Calculated properties

We ran r²SCAN+rVV10 on neutral antisite titanium on the cobalt sublattice (Ti_Co) (8-fold site) in Ti2Co4Al3 (space group P-3m1) (supercell of 36 atoms) and found that its density of states within about 0.4 eV of the Fermi energy is 0.425 states/eV per atom, its spin polarization near the Fermi level is 33.38 %, its net spin magnetisation per cell is 16.35 Bohr magnetons and its maximum site-projected spin moment is 1.299 Bohr magnetons.
We ran HSE06 on nickel incorporated on the tin sublattice (Ni_Sn) (10-fold site) in Pt2Sn3 (space group P63/mmc) (Ni doping level: 5.56%) and found that its density of states within about 0.4 eV of the Fermi energy is 0.296 states/eV per atom.
When hafnium incorporated on the copper sublattice (Hf_Cu) in B2 PdCu (Hf doping level: 6.25%) is calculated with vdW-DF3-opt1 (remark: doubtful: the average over energy may be far from the value at the Fermi level itself, and can even change the other way), the density of states within about 0.4 eV of the Fermi energy is 0.502 states/eV per atom.
When Zr3Ni4Si4 (space group Immm) is calculated with rVV10, the density of states within about 0.4 eV of the Fermi energy is 0.420 states/eV per atom.
When a neutral magnesium-site vacancy (V_Mg) (next to 1 Al, 10 Mg and 1 Sn) in Mg14AlSn (space group P312) (supercell of 48 atoms) is calculated with PBEsol, the density of states within about 0.4 eV of the Fermi energy is 0.451 states/eV per atom.
When TiAgAl2 (space group P4/mmm) is calculated with LDA, the density of states within about 0.4 eV of the Fermi energy is 0.531 states/eV per atom.
We ran r2SCAN on Ag substituting for Cu in Co5Cu2 (space group R-3m) (12.5% Ag) and found that its density of states within about 0.4 eV of the Fermi energy is 0.706 states/eV per atom, its spin polarization near the Fermi level is -59.92 %, its net spin magnetisation per cell is 35.67 Bohr magnetons and its maximum site-projected spin moment is 1.905 Bohr magnetons.
When lutetium incorporated on the lanthanum sublattice (Lu_La) in rhombohedral perovskite LaCuO3 (sublattice concentration 1/8) is calculated with LDA, the density of states within about 0.4 eV of the Fermi energy is 0.282 states/eV per atom.
We ran r²SCAN+SOC on neutral antisite palladium on the gallium sublattice (Pd_Ga) (site 3 of 3) in Ca2Pd3AuGa4 (space group P-4m2) (supercell of 30 atoms) and found that its density of states within about 0.4 eV of the Fermi energy is 0.446 states/eV per atom.
When Fe3Sn (P63/mmc) is measured, the ordered moment is 2.2 μB (for Fe, saturation magnetisation). When hexagonal Fe3Sn is calculated with PBEsol, the density of states within about 0.4 eV of the Fermi energy is 0.763 states/eV per atom, the spin polarization near the Fermi level is -24.53 % and the maximum site-projected spin moment is 2.239 Bohr magnetons.
We ran PBEsol on HfTiNb2Co2Si4 (space group Cm) and found that its density of states within about 0.4 eV of the Fermi energy is 0.611 states/eV per atom and its mixing enthalpy with respect to C2/m HfNbCoSi2 and C2/m TiNbCoSi2 is 3.933 meV per atom.
When the (110) surface of platinum digermanide (PtGe2) (space group Pnnm) (16.9 Å thick layer) is calculated with r²SCAN+SOC, the density of states within about 0.4 eV of the Fermi energy is 0.328 states/eV per atom.
We ran AM05 on MgPd2Au5 (space group Pbam) and found that its density of states within about 0.4 eV of the Fermi energy is 0.286 states/eV per atom.
When fluorine incorporated on the oxygen sublattice (F_O) in iridium oxide (IrO2) (space group Pa-3) (sublattice concentration 1/16) is calculated with r2SCAN, the density of states within about 0.4 eV of the Fermi energy is 0.600 states/eV per atom.
We ran PBEsol on phosphorus incorporated on the antimony sublattice (P_Sb) (site 5 of 5) in ordered GaAs0.375Sb0.625 (space group P1) (sublattice concentration 1/10) and found that its density of states within about 0.4 eV of the Fermi energy is 0.048 states/eV per atom.
When a neutral hafnium-site vacancy (V_Hf) (3-fold site) in Hf2Ti6C5 (space group Cm) (supercell of 26 atoms) is calculated with SG4, the density of states within about 0.4 eV of the Fermi energy is 0.613 states/eV per atom.